Computed values

## Bi2ScAlO6 (R3)
HSE06 results
highest zone-centre vibration of the computed cell: 724.1 cm⁻¹
energy of mixing from BiAlO3 and BiScO3 in the R3c structure: 11.80 meV/atom

## NaS (sodium sulfide) (P-6m2)
LDA results
volume: 21.2 Å³ per atom
lab value: NaS (R-3m): volume = 26.23 Å³/atom (diffraction)